DFT results

CuSrSeF (#129) by r2SCAN+rVV10 => net magnetization 0.0 μ_B/atom
Sn$_3$PtBa (#107) by PBEsol with the coupling to phonons => Sommerfeld coefficient 5.14 mJ/(mol K²)
K$_2$HgN$_4$O$_{12}$ (#121) by r2SCANh => net magnetization 0.0 μ_B/atom
double perovskite BaYCo$_{2}$O$_{5}$ (Pmma) by DFT-r2SCAN => max. atomic moment 2.53 μB, J$_s$ 0.00 T, FM stabilisation energy against the most favourable competing order -187 meV per magnetic atom
LuIr3 (Pm-3m) by DFT-PBE => computed electronic band gap 0.0 eV [experiment: LuIr3 (phase not stated): band gap 0 eV (a metal, no gap)]
IrTe (P63/mmc) by DFT-r2SCAN => bulk modulus K 158 GPa
TiMgLi$_2$O$_4$ (#119) by DFT-PBE => crystallographic density D$_x$ 3.40 g/cm³, energy above the lowest-energy combination of other phases 29 meV atom⁻¹, cohesive energy E$_c$ 5.43 eV/atom
InZnTm$_2$ (#225) by DFT-r2SCAN (remark: 4f levels left out) => computed electronic band gap 0.0 eV
Al(OH)3 (R3c) by r2SCAN+D4 => net magnetization 0.0 μ_B/atom
ordered Zr$_{0.5}$Ti$_{0.5}$O$_2$ (#119) by DFT-PBE => formation energy from the elements -3.2 eV/atom [experiment: ZrTiO4 (alloy, Pbcn): formation enthalpy -2024 kJ/mol, or -3.497 eV/atom (298 K, oxide-melt solution calorimetry)]
rock-salt europium(II) oxide by DFT-r2SCAN => shear modulus G 65.6 GPa, Young's modulus E 163 GPa
BaCdAu$_2$C$_6$N$_6$ (#1), gap: HSE06, wavelength: 589, thickness: 500 by r2SCAN with independent particles and HSE06's gap, at 589 nm => real part of the refractive index at 589 nm (provided the direct gap exceeds the photon energy) 1.89, birefringence Δn at 589 nm for a photon energy below the direct gap 0.235
RuSm (#221) by DFT-PBE => shear modulus G 40.9 GPa, Young's modulus E 109 GPa
NiK$_2$O$_3$ (#74) by G0W0 with the Bethe-Salpeter equation (from r2SCAN) => lowest zero-momentum exciton energy E$_X$ (G0W0/BSE) 1.54 eV, S$_1$ exciton binding energy on the G₀W₀ band structure 1.70 eV
Na2MgRuH6 (Fm-3m) by DFT-r2SCAN => crystallographic density D$_x$ 3.09 g/cm³, energy above the lowest-energy combination of other phases 61 meV atom⁻¹, cohesive energy E$_c$ 2.73 eV/atom
FeMnRbSe$_3$ (#20) by DFT-r2SCAN => average volume per atom 28 Å3/atom